Within PBEsol, ZrNbB4 (Pmmm) (1 + 1 superlattice) is found to have an atomic volume of 9.6 A^3/atom.

In2BiSbS4 (No. 10) was studied in HISS, where its atomic volume equals 26.0 A^3/atom.

Within rMS-RPBEl, TiGe2 (titanium digermanide) (No. 139) is found to have an atomic volume of 16.1 A^3/atom. Measurements on TiGe2 (Fddd) find a volume of 15.97 Å³/atom (diffraction).

Within WC, SrZnPdGe2 (No. 119) is found to have an atomic volume of 19.6 A^3/atom.